Calculated properties

With PET-OMat-S (machine-learned potential), we obtain for rhombohedral CdPbTe2 in R3m (remark: without LO-TO splitting) a top zone-centre optical mode of 127 cm-1.
Calculations on zinc-blende AlP with PET-OMat-S (machine-learned potential) (remark: without LO-TO splitting) yield a top zone-centre optical mode of 428 cm-1. Measurements on it find a zone-centre TO phonon of 54.5 meV (zincblende).
Calculations on CsH2PO4 in P21 (-1.6% biaxial strain in the (001) plane) with r2SCAN (remark: without LO-TO splitting) yield a top zone-centre optical mode of 2854 cm-1. Experiment gives unstrained CsH2PO4 (P21) a highest zone-centre phonon of 2680 cm⁻¹ (80 K, Raman).
With SevenNet-l3i5 (machine-learned potential), we obtain for TaNb2C3 in Amm2 (remark: without LO-TO splitting) a top zone-centre optical mode of 500 cm-1.
Calculations on hexagonal HfZrN2 in P-6m2 (-3.6% biaxial strain in (0001), no Poisson relaxation) with PBEsol (remark: without LO-TO splitting) yield a top zone-centre optical mode of 702 cm-1.
Calculations on rhombohedral LiSbTe2 in R-3m with MACE-MPA-0 (machine-learned potential) (remark: without LO-TO splitting) yield a top zone-centre optical mode of 197 cm-1.
Calculations on orthorhombic CoAl2 in Cmmm with SevenNet-l3i5 (machine-learned potential) (remark: without LO-TO splitting) yield a top zone-centre optical mode of 470 cm-1.
With PBEsol, we obtain for tetragonal YTaS4 in P-4m2 (remark: without LO-TO splitting) a top zone-centre optical mode of 363 cm-1.
Calculations on orthorhombic Sr2Pt5Zn5 in Amm2 with PET-OMAD-S (machine-learned potential) (remark: without LO-TO splitting) yield a top zone-centre optical mode of 248 cm-1.
With LDA, we obtain for orthorhombic PbBr2 in Cmce (ε_biax = +0.5% in the (001) plane) (remark: without LO-TO splitting) a top zone-centre optical mode of 153 cm-1.
Calculations on trigonal Co3Ni4Sn4 in P3m1 with MACE-MPA-0 (machine-learned potential) (remark: without LO-TO splitting) yield a top zone-centre optical mode of 260 cm-1.
With rev-vdW-DF2, we obtain for trigonal Sn2GeSe6 in P-31m (ε_biax = -1.2% in the (0001) plane) (remark: without LO-TO splitting) a top zone-centre optical mode of 255 cm-1.
With bond-order (force field), we obtain for zinc-blende CdSe in F-43m (uniaxial strain ε = -3% along [001]) (remark: without LO-TO splitting) a top zone-centre optical mode of 230 cm-1. Experimentally, unstrained CdSe (zincblende, F-43m) has a zone-centre TO phonon of 169 cm⁻¹ (300 K).
With PBEsol, we obtain for rock-salt SnP (uniaxial strain ε = -3% along [001]) (remark: without LO-TO splitting) a top zone-centre optical mode of 218 cm-1.
With PBE, we obtain for NbIr3 in Pm-3m (remark: without LO-TO splitting) a top zone-centre optical mode of 163 cm-1.
With PET-OMat-S+D3(BJ) (machine-learned potential), we obtain for rhombohedral Al2NP in R3m (uniaxial strain ε = -0.75% along [0001]) (remark: without LO-TO splitting) a top zone-centre optical mode of 656 cm-1.